First-principles data

1. Ca3Cu3Ga8 (Immm): DFT-r2SCAN theoretical band gap 0.00 eV
2. CdAlSbS (R3m): DD-r2SCANH with spin-orbit coupling theoretical band gap 1.09 eV
3. B3 zinc monoxide: DD-RSH-CAM with spin-orbit coupling theoretical band gap 3.71 eV; vs lab value: band gap 3.27 eV (zinc blende)
4. ZrSiO4 (zirconium(IV) silicate) (I41/amd), start: r²SCAN: GW (G0W0 from r2SCAN) theoretical band gap 7.30 eV; vs lab value: band gap 6.5 eV (body-centred tetragonal, approximate)
5. AgZn2O(BO3) (P21/c): DFT-r2SCAN theoretical band gap 1.55 eV
6. Ta11IrSi24 (C2): DFT-r2SCAN theoretical band gap 0.00 eV
7. Bi3ScO6 (R-3): DFT-HSE06 theoretical band gap 3.44 eV
8. CuZn2InS4 (I-4): DFT-HSE06 theoretical band gap 2.02 eV
9. SrZnSe2 (P-4m2): DFT-HSE06 theoretical band gap 2.08 eV
10. BaSr2CoO5 (I4/mcm): DFT-HSE06 theoretical band gap 1.98 eV
11. Ga(IO3)3 (P63): DFT-HSE06 theoretical band gap 5.06 eV; vs lab value: optical gap 3.94 eV (at an unstated temperature, by optical measurement)
12. Cd4BeTe5 (R3m): G0W0 with spin-orbit coupling theoretical band gap 1.68 eV
13. NaAlPo2 (I4/mcm): G0W0 with spin-orbit coupling theoretical band gap 1.40 eV
14. SbAsS3 (P21/c): an optimally tuned hybrid with spin-orbit coupling theoretical band gap 2.61 eV; vs lab value: SbAsS3 (amorphous): optical gap 1.87 eV (film, 298 K, indirect allowed Tauc fit, after 532 nm laser illumination, optical transmission)
15. Bi3O2F5 (Pnma): DFT-HSE06 theoretical band gap 4.63 eV
16. ordered BeTe0.75Se0.25 (P-4m2): DFT-r2SCAN theoretical band gap 2.31 eV
17. Al32Sb16AsP15 (I-4): HSEsol theoretical band gap 1.70 eV
18. Ba16CrGe16Si15 (R3): DFT-r2SCAN theoretical band gap 0.00 eV
19. YS2 (yttrium disulfide) (C2/m): DFT-r2SCAN theoretical band gap 2.24 eV
20. C2S2F4 (Pbca): HSE06+D3 theoretical band gap 4.65 eV
21. OsSi2 (osmium disilicide) (Cmce): DFT-r2SCAN theoretical band gap 1.10 eV; vs lab value: band gap 1.4 eV (orthorhombic)
22. Cs7KPd4I24 (I-42m): HSEsol theoretical band gap 1.40 eV
23. alpha-dicesium molybdate (Pnma): DFT-HSE06 theoretical band gap 6.18 eV
24. Mg3Ta2O8 (I41/a): DFT-HSE06 theoretical band gap 5.99 eV
25. BSe (boron monoselenide) (R-3m), start: r²SCAN: GW (G0W0 from r2SCAN) theoretical band gap 3.08 eV
26. Sc2ZrO5 (Pnma): DFT-HSE06 theoretical band gap 4.59 eV
27. SrAs2O6 (P-31m): DD-r2SCANH with spin-orbit coupling theoretical band gap 7.26 eV
28. Na2Cu2ThS4 (C2/m): DFT-HSE06 theoretical band gap 1.85 eV
29. NaTi2SbO6 (P4mm): G0W0 with spin-orbit coupling theoretical band gap 3.89 eV
30. MgCr2F12 (R-3): DFT-HSE06 theoretical band gap 2.65 eV
31. Ba7CaNb4V4O24 (P1): DFT-HSE06 theoretical band gap 2.33 eV
32. K2Sn2Se3 (I213): DFT-HSE06 theoretical band gap 1.44 eV